First-principles data

According to PBE, Ti2W2CoCu3 (space group I4mm) has a density of states within about 0.2 eV of the Fermi level of 0.860 states/eV per atom.

According to PBE+U, Mn2Ba5SbO10 (space group #139) has a lattice constant a of 5.556 Å and a lattice constant c of 19.29 Å.

According to PBE+D3(BJ), gamma-copper iodide (Pc starting geometry) has a density of 5.942 g/cm³, a mean distance to the nearest neighbour of 2.585 Å, a lattice constant a of 5.971 Å and a shortest distance from Cu to another atom of 2.585 Å. Measurements on CuI (F-43m) find a density of 5.68 g/cm³ (marshite, measured specific gravity) and a = 6.04 Å (zincblende (B3), 298 K).

According to PBEsol, TiW3C2N2 (space group P3m1) (-0.8% uniaxial strain along [1-100]) has a lattice constant a of 2.867 Å, a lattice constant c of 11.23 Å, a density of 13.46 g/cm³, a mean distance to the nearest neighbour of 2.150 Å, a shortest distance from W to its first shell of neighbours of 2.127 Å and a longest distance from W to its first shell of neighbours of 2.210 Å.

According to PBEsol, GaB5N3As3 (space group Cm) has a density of 5.138 g/cm³, a mean distance to the nearest neighbour of 1.727 Å, a lattice constant a of 5.355 Å, a lattice constant b of 9.243 Å, a lattice constant c of 5.393 Å and a β of the conventional cell of 109.0 °.

According to PBE0@PBE, GaBN2 (space group #25) (under 4.5 GPa pressure) has a calculated band gap of 4.48 eV.

According to LDA, Cu3AsS4 (space group #31) has a formation energy of -0.32 eV per atom. When it is measured, the formation enthalpy is -172.2 kJ/mol (powder, 298 K, EMF).

At the PBEsol level, MgZnGe2O6 (space group R3) (+4.5% biaxial strain in the (0001) plane) shows a volume of 10.5 Å³ per atom.